Benchmark for zinc-blende HgSe (F-43m)

Shear modulus: lab: 14.8 GPa (isotropic average of measured elastic constants) | calculated: PBEsol+D3(BJ) 11.37 GPa; DFT-PBE 13.71 GPa; DFT (LDA) 14.86 GPa; PBE0 16.3 GPa; DFT-HSE06 16 GPa; DFT-r2SCAN 13.71 GPa; r²SCAN+D4 13 GPa; OFR2 13 GPa; r²SCAN+D3(BJ) 12.38 GPa; BEEF-vdW 11.5 GPa; SCAN 13.64 GPa; PET-MAD-S 1.6+D3(BJ) (machine-learned potential) 11.68 GPa; AM05 15.15 GPa; DFT-PBEsol 14.3 GPa
Poisson's ratio: lab: 0.361 (isotropic average of measured elastic constants) | calculated: OFR2 0.383; DFT-PBEsol 0.372; r²SCAN+D3(BJ) 0.39; DFT-r2SCAN 0.374; PBE0 0.356; PET-MAD-S 1.6+D3(BJ) (machine-learned potential) 0.388; PET-OMat-S (machine-learned potential) 0.334; rev-vdW-DF2 0.38; BLYP 0.329; DFT (LDA) 0.381; DFT-HSE06 0.355; optB86b-vdW 0.385; DFT-PBE 0.353; revPBE+D3 0.397
TO phonon: lab: 130 cm⁻¹; 121 cm⁻¹ (cubic) | calculated: DFT (LDA) 132 cm⁻¹; PBE0 118 cm⁻¹; vdW-DF3-opt2 119 cm⁻¹; rev-vdW-DF2 117 cm⁻¹; PET-MAD, harmonic, on a structure that the potential relaxed and DFT didn't 111 cm⁻¹; PET-OMAD, harmonic, on a structure that the potential relaxed and DFT didn't 125 cm⁻¹; PET-OMat, harmonic, on a structure that the potential relaxed and DFT didn't 115 cm⁻¹; SCAN 109 cm⁻¹; DFT-PBE 110 cm⁻¹; DFT-HSE06 119 cm⁻¹; MS2 113 cm⁻¹; vdW-DF-cx 122 cm⁻¹; DFT-PBEsol 124 cm⁻¹; r²SCANh 117 cm⁻¹